Simulation summary

Hf₂VCN₂ [#156] by DFT-PBEsol -> C33 467.8 GPa, C44 203.2 GPa, Drude plasma energy ħω_p averaged over directions 4.516 eV, in-plane Drude plasma frequency 4.849 eV, Drude plasma frequency for light polarized along c 3.765 eV, direction-averaged ρλ 11.60 10⁻¹⁶ Ω m²
Al₃AsSb₂ [#156], -3% strain applied along the [0001] axis by WC -> hole effective mass (harmonic mean over directions) 0.267 m_0
L10 PtCd by SevenNet-l3i5 (machine-learned potential) -> formation energy per atom -0.3 eV atom⁻¹
HfZr₂N₃ [#139] by LAK -> N(E) within ~0.2 eV of E_F 0.295 states/eV per atom
Li₃Al₂ [#166] by RPBE -> atomic volume 17 Å3/atom
ScYN₂ [#129] by DFT-r2SCAN -> formation energy per atom -2.1 eV atom⁻¹
cubic perovskite ScRh₃B by DFT-PBEsol (remark: without LO-TO splitting) -> highest phonon wavenumber at q = 0 (without LO–TO splitting) 606 cm^-1
W₃Ta [#131] by EAM (force field) -> incompressibility 240 GPa
moissanite-6H (SiC), +0.8% strain applied along the [0001] axis by DFT-PBEsol -> atomic volume 10 Å3/atom [expt.: unstrained SiC (6-layer polytype, P63mc): volume 10.36 Å³/atom (diffraction)]
LaNi2Si2 [I4/mmm] by PBE+SOC -> N(E) within ~0.2 eV of E_F 0.765 states/eV per atom
inverse perovskite LiBaF₃, +2% strain applied along the [001] axis by WC -> E_strain 1.484 meV per atom, uniaxial stress (+ tensile, − compressive) 2.256 GPa
TiAgGa2 [P4/mmm] by DFT (LDA) -> atomic volume 15 Å3/atom
zinc-blende AlP [#216], under 1.5 GPa pressure by optB86b-vdW -> theoretical E_g 1.6 eV [expt.: AlP (F-43m) at ambient pressure: band gap 2.45 eV (300 K, indirect)]
fcc Ca [Fm-3m] by DFT-PBE -> incompressibility 17 GPa [expt.: bulk modulus 17.2 GPa]
CdTe, +3% biaxial strain in (001), no Poisson relaxation by revPBE+D3(BJ) -> E_strain 16.24 meV per atom, mean in-plane normal stress in the tension-positive convention 2.386 GPa
LiF, under 6 GPa pressure by DFT-PBEsol (remark: without LO-TO splitting) -> highest phonon wavenumber at q = 0 (without LO–TO splitting) 366 cm^-1 [expt.: LiF (Fm-3m) at ambient pressure: highest zone-centre phonon 305.2 cm⁻¹]